Computed values

| Crystal | Symmetry | Case | Method | Remark | Result | measured |
|---|---|---|---|---|---|---|
| Fe8 In1 | No. 139 | - | PBEsol | - | K0 158 GPa | - |
| Ga1 Li1 Pd1 Zr1 | No. 216 | - | r²SCAN | - | κl,avg (300 K) 11.47 W m-1 K-1; κl,avg (300 K, no isotope scattering) 12.42 W m-1 K-1 | - |
| At2 Br3 Cl3 Fr3 I1 | No. 8 | - | r2SCAN+D3(BJ)-ATM | doubtful: it includes the strain energy of another functional's geometry | enthalpy of formation -1.40 eV/atom | - |
| KHg2InSe4 | I222 | - | PET-OMAD-S (machine-learned potential) | - | volume per atom 30.2 Å3/atom | - |
| Be2Sn2PAs3 | C2 | - | PBEsol | - | polycrystalline shear wave velocity 2.995 km/s; Debye temperature ΘD from the average sound velocity 356.8 K | - |
| B2 Ga1 N2 P1 | No. 119 | at 9 gigapascals | PBEsol | - | min. optical phonon freq. at Γ (imag. as negative) 223.4 cm^-1; κl,avg (300 K) 84.72 W m-1 K-1; lattice contribution to the thermal conductivity normal to the c axis at 300 K 98.67 W m-1 K-1; κl,avg (300 K, no isotope scattering) 91.66 W m-1 K-1 | - |
| Mo1 Ti1 | No. 221 | - | MS2 | - | volume per atom 15.6 Å3/atom | - |
| Co1 Ga1 Pt1 Zn1 | No. 216 | - | r²SCAN | not the ground state | enthalpy of formation -0.38 eV/atom | - |
| Au2 Ge2 Y1 | No. 139 | at 3 gigapascals | HSEsol | - | min. optical phonon freq. at Γ (imag. as negative) 44.53 cm^-1 | - |
| post-perovskite MgGeO₃ | No. 63 | +2.25% uniaxial deformation along [010] | HSE06 | - | calculated lowest direct bandgap 4.607 eV | unstrained MgGeO3 (Pbca): optical gap 5.68 eV (polycrystal, 295 K, diffuse reflectance) |
| Na6 S2 Se1 | No. 139 | - | r²SCAN | doubtful | hole conductivity effective mass (directional harmonic mean) 1.856 m_0 | - |
| Mg3CdAt8 | I-42m | - | PET-MAD-S 1.6+D3(BJ) (machine-learned potential) | - | volume per atom 42.3 Å3/atom | - |